DFT results

According to PBEsol, ScZrNi4Al2 (P-6m2) has an atomic volume of 14.2 Å³/atom.
At the r²SCAN level, SnGaSiN3 (Cc) shows a mass per unit volume of 5.599 g cm⁻³, an average nearest-neighbor distance of 1.869 angstrom, a unit-cell parameter a of 10.03 angstrom, a b of 5.970 angstrom, a cell length c of 5.129 angstrom and a lattice angle β of the conventional cell of 92.38 °.
At the r²SCAN level, Pd6NiAu (P4/mmm) (spins ferromagnetic) shows a unit-cell parameter a of 3.918 angstrom, a cell length c of 7.741 angstrom, a mass per unit volume of 12.49 g cm⁻³ and an average nearest-neighbor distance of 2.705 angstrom.
At the rev-vdW-DF2 level, ScIn2S4 (R-3m) shows a ΔE_f of -1.05 eV atom⁻¹.
According to r²SCAN, chalcostibite CuSbS2 (Pnma) (at 3 GPa) has an atomic volume of 19.9 Å³/atom. In experiments on CuSbS2 (Pnma) at ambient pressure, the volume is 20.69 Å³/atom (diffraction).
At the PET-MAD-S 1.6 (machine-learned potential) level, Au2InBi (P4/mmm) (remark: without LO-TO splitting) shows a top zone-centre optical mode of 118 cm^-1.
At the HSE06 level, Y2Co4Si3P (P4mm) (spins alternating (101) planes) shows a computed bandgap of 0.00 eV.
At the PBEsol level, SrHOCl (C2/m) shows an atomic volume of 18.2 Å³/atom.
At the HISS+SOC level, CaTaNO2 (P4mm) shows an atomic volume of 13.1 Å³/atom.
At the HSE06+BSE level, SrMg2Nb2O8 (R3m) shows a binding energy of the lowest zero-momentum exciton of 0.939 eV, a lowest bright exciton energy of 4.393 eV and a RI at 589 nm (incl. excitons) of 1.986.
According to HSE06, CuGaSiSe4 (Ama2) (remark: doubtful: it includes the strain energy of another functional's geometry) has an energy relative to the I-4 ordering of 54.42 meV per atom.
At the r2SCAN+D3(BJ) level, Lu2CCl2 (R-3m) (at 1 GPa) shows a computed E_g (direct) of 1.319 eV.